Computed values

With vdW-DF-cx, we obtain for rhombohedral ScSbO₃ (R-3) a theoretical E_g of 2.5 eV.
With HSE, we obtain for rhombohedral BeGeF₆ (R-3) a theoretical direct band gap of 8.62 eV and a theoretical band gap including spin-orbit coupling of 8.60 eV.
With r2SCAN+rVV10, we obtain for orthorhombic BPH₄ (Amm2) a net magnetic moment μ of 0.0 μB per atom.
With r²SCAN, we obtain for the (2 0 1) surface of tetragonal Mo₃B₂ (P4/mbm) a work function Φ of 4.7 eV.
With r²SCAN, we obtain for cubic Fe₄Ni₆Pt₃ (I-43m) a cell volume per atom of 12 Å³ per atom.
With r2SCAN+U, we obtain for Ni3GeO5 (C2/m) a cell volume per atom of 10 Å³ per atom.
With r²SCAN, we obtain for Zr2TaB6 (P6/mmm) a formation energy per atom of -0.9 eV per atom.
Calculations on Dy9S8F11 (C2/m) with an independent-particle absorption spectrum (r2SCAN+rVV10, shifted to HSE06's gap) (remark: 4f levels left out) yield a theoretical absorption onset relative to the band gap of 0.44 eV, a birefringence Δn at 589 nm of 0.233 and a n(589 nm) of 2.36.
Calculations on triclinic Mg₂CrTa₂O₈ (P-1) with Boltzmann equation in r2SCAN+U (remark: without scattering by spins) yield a r2SCAN+U Boltzmann-transport phonon thermal conductivity anisotropy factor (highest/lowest direction) at T = 300 K of 1.90, a lattice thermal conductivity along the least conductive direction at 300 K (BTE, r2SCAN+U) of 3.02 W/m-K, a directionally averaged κ_L at 300 K (BTE, r2SCAN+U) of 4.44 W/m-K and a κ_l,avg at T = 300 K and grain size d = 20 nm from r²SCAN+U of 2.2 W/m-K.
With a model fitted to full electron-phonon transport (PBEsol, on bands fitted to HSE06's), we obtain for rhombohedral SmBiO₃ (R-3) (carriers: electrons) an n-type PF_max (averaged over directions, model fitted to full electron-phonon matrix elements) of 3.2 μW/(cm K²).
Calculations on Sc3Hf6Ir6PdPt2Bi3Sb6 (P3m1) with r²SCAN yield a cell volume per atom of 21 Å³ per atom.
With r²SCAN, we obtain for the (0 1 -1) surface of triclinic Rb₄SnO₄ (P-1) an ionization potential of 3.2 eV.
Calculations on orthorhombic Mg₂Al₂Ge₃Te₃O₂₀ (Cmm2) (temperature: 300, grain: 20) with Boltzmann equation in PET-MAD, on a structure that the potential relaxed and DFT didn't yield a MLIP-BTE fraction of phonon thermal conductivity arising from intermode tunneling at 300 K of 3.03 %, a proportion of heat-carrying phonon scattering due to 4-phonon interactions at 300 K (Peierls-Boltzmann equation, machine-learning force field) of 3.1 %, a mean free path above which phonons carry half of the heat at 300 K (Boltzmann transport, machine-learned potential) of 78.0 nm, an a-axis lattice thermal conductivity at 300 K (BTE, machine-learned potential) of 18.64 W/m-K, a κ_ph,b (300 K, MLIP + BTE) of 18.55 W/m-K and a κ_L,c(300 K) from MLIP + phonon BTE of 18.66 W/m-K.
Calculations on rhombohedral Li₂Ti₂O₃ (R-3m) with r²SCAN yield a net magnetic moment μ of 0.0 μB per atom.
With HSE06+D3, of the electrons alone, at long wavelengths, we obtain for tetragonal CuAlSi₂P₄ (I-42m) a double refraction of 0.089 and a refractive index n of 3.055.
With r²SCAN, we obtain for rhombohedral Tl₂BiInS₄ (R-3m) a net magnetic moment μ of 0.0 μB per atom.
With r²SCAN, we obtain for tetragonal Mg₂Be₄CO₄ (I4/mmm) a ρ of 2.97 g/cm^3, a decomposition energy ΔE_d (compound minus competing phases) of 256 meV atom⁻¹ and a cohesive energy per atom of 5.40 eV per atom.
Calculations on orthorhombic PbZrO₃ (lead zirconate) (Imma) with r²SCAN yield a formation energy per atom of -2.7 eV per atom.
Calculations on the (20-25) surface of Ca2MgPd3 (R-3m) with r²SCAN yield a surface energy σ of 1.0 J/m2.
Calculations on tetragonal SnGe₃Si₄ (I-42m) with Meep, on r2SCAN with the gap of HSE06 yield a WGP extinction ratio at 365 nm of 44.1 dB and a wire grid polarizer transmission (365 nm) of 52 %.
With r2SCAN+rVV10, we obtain for the (0001) surface of rhombohedral ScBr₃ (scandium bromide) (R-3c) an ionization potential of 7.2 eV.
Calculations on rhombohedral CaBi₃O₆ (R-3) with r²SCAN yield a √⟨v_F²⟩ of 4.34 10⁵ m/s, a Drude plasma frequency for E ∥ a of 1.05 eV, a ħω_p,b of 1.05 eV and a c-axis plasma frequency of 4.48 eV.
With anisotropic Eliashberg theory in r2SCAN, we obtain for rhombohedral V₅Ga₂C₃ (R-3m) an anisotropic Eliashberg T_c (r2SCAN, with any spin-orbit correction) of 0.0 K.
With r2SCAN+rVV10, we obtain for the (10-1) surface of SiNOF5 (P1) a surface energy σ of 0.2 J/m2.
Calculations on Sc4Si3Se (Cmcm) (spin-orbit: if heavy) with r²SCAN yield a minimum eigenvalue of the electron-phonon resistivity tensor ρ_e-ph at 300 K of 14.94 μΩ cm, a maximum-to-minimum directional resistivity ratio of 8.20, a Ziman resistivity ρ_e-ph at T = 77 K (r²SCAN plus SOC correction, if any) of 3.21 μΩ cm, a temperature coefficient of the phonon-limited resistivity at 300 K (r2SCAN, with any spin-orbit correction) of 0.396 % per K, an electron Drude lifetime τ_D at T = 300 K from r2SCAN, with spin–orbit correction if any of 15.6 fs and a r²SCAN intraband plasma frequency with spin-orbit coupling correction, if any of 3.11 eV.
With r2SCAN+rVV10, we obtain for the (2 2 -1) surface of monoclinic Cs₂TlAs₄P₃ (Cc) a surface energy σ of 0.2 J/m2.
With r²SCAN, we obtain for Fe3Se (P4/nmm) a theoretical E_g of 0.0 eV.
With HSE06, on the structure from r2SCAN, of the electrons alone, at long wavelengths, we obtain for tetragonal K₂SrV₄O₁₂ (P4/nbm) a birefringence at the HSE06 level of 0.071 and a n_HSE06 of 1.718.
With HSE, we obtain for orthorhombic Ga₃Te₂Se (Cmcm) a theoretical direct band gap of 1.64 eV. When Ga3Te2Se (alloy, C2/m) is measured, the band gap is 1.78 eV (nanostructure, room-temperature photoluminescence).
Calculations on orthorhombic Sr₂Rh₅B₄ (Cmmm) with GGA-PBEsol yield a formation energy per atom of -0.4 eV per atom.
With r2SCAN+rVV10, we obtain for monoclinic InGaSe₃ (C2/m) a formation energy per atom of -0.6 eV per atom.
Calculations on trigonal Cd₅Se₄S (P3m1) with strained cells' levels (r2SCAN, without spin-orbit coupling) yield an electron DP constant of 4.1 eV.